First-principles data

Ba2CaLa3Ge3Sn3 (C2) was studied in HSE03, where its calculated electronic band gap equals 0.00 eV. Within DFT (PBEsol), the (110) surface plane of Pd3ZnIn2 (P4/mmm) (11.2 Å thick layer) is found to have a calculated electronic band gap of 0.00 eV. MnP-type NiSi (Pnma) was studied in hybrid DFT (HSE06), where its calculated electronic band gap equals 0.00 eV. In the lab, NiSi (Pnma) shows a band gap of 0 eV (metallic, no gap). silicon (Si) (P21/m) was studied in HISS, where its calculated electronic band gap equals 1.04 eV. In experiments on Si (diamond structure, Fd-3m), the band gap is 1.12 eV. SrAu2P (I-4m2) was studied in BEEF-vdW, where its calculated electronic band gap equals 0.00 eV. The (100) surface plane of Cs2MoOCl5 (I4mm) (3.6 Å thick layer) was studied in DFT (PBEsol), where its calculated electronic band gap equals 0.82 eV. The (110) surface plane of Sc2HfIn (P4/mmm) (4.6 Å thick layer) was studied in hybrid DFT (HSE06), where its calculated electronic band gap equals 0.00 eV. Within HSE03, the (10-10) surface plane of La3Bi2Se (P-3m1) (7.8 Å thick layer) is found to have a calculated electronic band gap of 0.00 eV. The (100) surface plane of ScAu3 (Pmmn) (4.8 Å thick layer) was studied in DFT (PBEsol), where its calculated electronic band gap equals 0.00 eV. The (110) surface of Pd2Au3CuSn6 (C2/m) (4.1 Å film) was studied in hybrid DFT (HSE06), where its calculated electronic band gap equals 0.00 eV. Hf5ZrC2P2 (Amm2) was studied in hybrid DFT (HSE06), where its calculated electronic band gap equals 0.00 eV. The (010) surface plane of Mg2Nb2O7 (C2/m) (4.4 Å thick layer) was studied in vdW-DF-C09, where its calculated electronic band gap equals 3.70 eV. Within DFT (LDA), the (101) surface plane of Sr2Pd (I4/mcm) (5.1 Å thick layer) is found to have a calculated electronic band gap of 0.00 eV. Nb3CrAl2C2 (P3m1) was studied in hybrid DFT (HSE06), where its calculated electronic band gap equals 0.00 eV. Within r²SCANh, AlSiSe (C2/m) is found to have a calculated electronic band gap of 1.89 eV. Within hybrid DFT (HSE06), MgCdHgS3 (Imm2) is found to have a calculated electronic band gap of 2.00 eV. Within SCAN0, LiCuAg2ZrSe4 (P-42m) is found to have a calculated electronic band gap of 3.11 eV. Within DFT (r2SCAN), PdTaF6 (C2/m) is found to have a calculated electronic band gap of 0.00 eV. Within hybrid DFT (HSE06), Rb3CrF6 (Fm-3m) is found to have a calculated electronic band gap of 6.00 eV. YbPtGe (Pnma) was studied in DFT (r2SCAN), where its calculated electronic band gap equals 0.00 eV. Measurements on it find a band gap of 0 eV (a metal, no gap). Within MS-PBEl, Zr4Ta2NbVGe4 (C2/m) is found to have a calculated electronic band gap of 0.00 eV. The (111) surface plane of BaBi3 (Pm-3m) (11.7 Å thick layer) was studied in rev-vdW-DF2, where its calculated electronic band gap equals 0.00 eV. The (11-20) surface plane of BaLa2Pt (R-3m) (10.6 Å thick layer) was studied in optB88-vdW, where its calculated electronic band gap equals 0.00 eV. Within PBEsol+SOC, a (010)-oriented film of PtNi2 (t ≈ 11 Å, outermost Ni atoms replaced with Fe) is found to have a calculated electronic band gap of 0.00 eV.